{"formula": "tetragonal Pt₃Al", "sg": "P4/mbm", "case": "tin incorporated on the aluminum sublattice, 12.5% Sn doping", "xc": "DFT-PBEsol", "lattice constant a [Å]": 5.489, "lattice constant c [Å]": 7.825, "mean distance from the doped site to its 10 nearest neighbours [Å]": 2.780, "change in volume per atom [%]": 1.289}
{"formula": "GaBP₂", "sg": "P4̄m2", "xc": "DFT-PBE", "density [g/cm³]": 3.711, "mean distance to the nearest neighbour [Å]": 2.123, "mean distance from Ga to its 4 nearest neighbours [Å]": 2.315, "mean distance from B to its 4 nearest neighbours [Å]": 2.060}
{"formula": "In2GaAl4PAs6", "sg": "Cm", "xc": "HSE06@PBE", "calculated band gap [eV]": 1.58}
{"formula": "InGaBAl₃P₆", "sg": "Cm", "xc": "DFT-PBEsol", "mean electron effective mass [m_e]": 0.27}
{"formula": "ordered Mg₀.₂Zn₀.₈S₀.₈Se₀.₂ (112̄0)", "sg": "R3m", "case": "3.9 Å thick film", "xc": "DFT-PBE", "surface energy [J/m2]": 0.28}
{"formula": "As2O3", "sg": "P21/c", "case": "sheet, 2 layers", "xc": "r2SCAN+rVV10", "electron affinity [eV]": 2.44}
{"formula": "WS₂ (tungsten disulfide)", "sg": "P6₃/mmc", "case": "sheet, N = 4 layers", "expt.": "WS2 (R3m): electron affinity = 3.62 eV (film, 1 layer, inverse photoemission with UPS)", "xc": "DFT (LDA)", "electron affinity [eV]": 4.43}
{"formula": "ordered BeSiAs₁.₅P₀.₅", "sg": "Pm", "xc": "DFT-PBE", "density of states within about 0.4 eV of the Fermi level [states/eV per atom]": 0.077}
{"formula": "Ti₆BSi₂", "sg": "P6̄2m", "xc": "DFT (LDA)", "density of states within about 0.4 eV of the Fermi level [states/eV per atom]": 0.732}
{"formula": "ordered LiZnAs₀.₇₅P₀.₂₅", "sg": "P4̄3m", "xc": "DFT-PBE", "remark": "doubtful", "mean electronic relative permittivity": 12.23, "long-wavelength refractive index (mean over directions)": 3.498}
{"formula": "CsRb", "sg": "P4/mmm", "case": "(100) surface, 13.9 Å film", "xc": "DFT-PBE", "density of states within about 0.2 eV of the Fermi level [states/eV per atom]": 1.140}
{"formula": "ordered Zr₀.₅Ti₀.₅O₂", "sg": "I4̄m2", "case": "biaxially strained by -1% in the (001) plane", "xc": "DFT-PBEsol", "lattice constant a [Å]": 3.848, "lattice constant c [Å]": 10.29}
{"formula": "diamond-cubic Ge", "sg": "Fd-3m", "case": "(001) surface, 5.7 Å film, hydrogen-capped", "xc": "MS2", "remark": "doubtful: it includes the strain energy of another functional's geometry", "surface energy relative to the bulk and H2 molecules [J/m²]": 0.573}
{"formula": "Y4As2S3", "sg": "P-6m2", "case": "La substituting for Y (10-fold site), 1 in 12", "xc": "PET-OMAD-S (machine-learned potential)", "substitution energy [eV]": -0.03}
{"formula": "Sr4Bi2O", "sg": "I4/mmm", "case": "(100) surface, 7.6 Å film", "xc": "DFT-PBEsol", "remark": "doubtful: it includes the strain energy of another functional's geometry", "surface energy [J/m2]": 0.91}
{"formula": "CsTlClI (110)", "sg": "P4mm", "case": "13.7 Å thick film", "xc": "DFT-r2SCAN", "remark": "doubtful: it includes the strain energy of another functional's geometry", "surface energy [J/m2]": 0.08}